DFT results

[DFT-PBE] ordered Ga0.75Al0.25P [R3m], under biaxial strain of +2.4% in the (0001) plane, other dimensions fixed: directionally averaged hole effective mass (harmonic mean) = 0.235 m0, total energy per atom referenced to zero strain = 13.61 meV atom⁻¹, mean in-plane stress (negative in compression) = 4.255 GPa
[DFT-PBE] ordered BeTe0.25Se0.75 [P-43m]: effective mass of electrons = 0.32 m0
[DFT (LDA)] SnGa2Co6Mn3 [P-3m1], constrained to the Mn3Co6Ga2Ge lattice: magnetization M = 1.1 μB/atom
[SevenNet-0 (machine-learned potential)] ordered Hf0.5Zr0.5N [Pmmn]: atomic volume = 12 Å3/atom
[GFN1-xTB (tight binding)] Mo3S4Se2, atomically thin sheet, under an in-plane biaxial strain of -0.5% (remark: without LO-TO splitting): ω_max(Γ) = 392 cm⁻¹
[PET-OMAD-S (machine-learned potential)] TiN, +1.5% [111] uniaxial strain: lowest optical phonon frequency at Γ (imaginary shown as negative) = 523.6 cm⁻¹
[DFT-PBEsol] WS2, sheet, -2% biaxial strain in its plane: IP = 5.5 eV
[DFT-r2SCAN] TaSiC2 [P3m1] (remark: doubtful: it includes the strain energy of another functional's geometry): heat of formation = -0.1 eV atom⁻¹
[DFT-PBEsol] BiLiF6 [R-3]: C33 = 48.48 GPa, C44 = 20.52 GPa, Poisson's ratio νH in the Hill approximation = 0.132, longitudinal sound speed in the polycrystalline material = 2.707 km s⁻¹, transverse sound velocity vt of the polycrystalline aggregate = 1.762 km s⁻¹, Debye temperature ΘD from the average sound velocity = 240.7 K
[DFT-PBEsol] NiSi2 [Fm-3m], -2% uniaxial strain along [110]: lowest optical phonon frequency at Γ (imaginary shown as negative) = 305.4 cm⁻¹
[HSE06@PBE] RbK5S6 [Amm2]: calculated minimum vertical band gap = 2.817 eV
[RPBE] Zr2Zn [I4/mmm]: atomic volume = 21 Å3/atom
[PBE0@PBE] ordered W0.5Mo0.5Te2 [Pmma]: calculated minimum vertical band gap = 1.934 eV
[PBE+D3(BJ)] HgCdSTe [P3m1], +0.5% [0001] uniaxial strain: total energy per atom referenced to zero strain = 0.132 meV atom⁻¹, axial stress under uniaxial loading (tensile positive) = 0.292 GPa
[WC] alpha-ZrSi [Pnma]: average DOS within approximately ±0.2 eV of the Fermi level = 0.264 states/eV per atom
[PBEsol+D4] tetragonal SrC2, -1.5% [110] uniaxial strain (remark: without LO-TO splitting): ω_max(Γ) = 1866 cm⁻¹ [experimental value: unstrained SrC2 (I4/mmm): highest zone-centre phonon = 1850 cm⁻¹ (powder)]
[DFT-PBE] ordered Ge0.3Si0.7 [Cm]: distance from silicon to the closest atom in its first coordination shell = 2.369 Å, longest Si–X distance (X = first-shell neighbor) = 2.434 Å
[DFT (LDA)] CuAgNaF4 [Pc], [010], [001] shear strain component = +2.25%: highest spin moment of any atom = 0.655 Bohr magnetons, stress in shear = 0.435 GPa
[DFT-PBEsol] Ti11MgSi8 [P4/m]: average DOS within approximately ±0.4 eV of the Fermi level = 0.751 states/eV per atom
[MACE-MPA-0 (machine-learned potential)] Nb5Hf3N8 [Fmm2]: lowest optical phonon frequency at Γ (imaginary shown as negative) = 96.17 cm⁻¹
[PET-MAD-S 1.6 (machine-learned potential)] AgLuAs4O12 [P-1]: atomic volume = 14 Å3/atom
[MACE-MPA-0 (machine-learned potential)] Cu2BiPS2 [I4/mmm]: bulk modulus B0 = 49 GPa
[PET-OMat-S+D3(BJ) (machine-learned potential)] ordered ZnSe0.5Te0.5 [Pm], under biaxial strain of -2.25% in the (001) plane, other dimensions fixed: total energy per atom referenced to zero strain = 10.97 meV atom⁻¹, mean in-plane stress (negative in compression) = -3.265 GPa
[WC] Nb2VTaS8, atomically thin sheet: average DOS within approximately ±0.2 eV of the Fermi level = 0.570 states/eV per atom, highest spin moment of any atom = 1.058 Bohr magnetons